With rMS-RPBEl, we obtain for IrGa [P63/mmc] a volume per atom of 16 Å3/atom. When IrGa (Pm-3m) is measured, the volume is 13.55 Å³/atom (diffraction).

Calculations on Mo2SSe2Te [R3m] (+2.4% (0001) biaxial strain) with r2SCAN+D3(BJ)-ATM yield a volume per atom of 22 Å3/atom.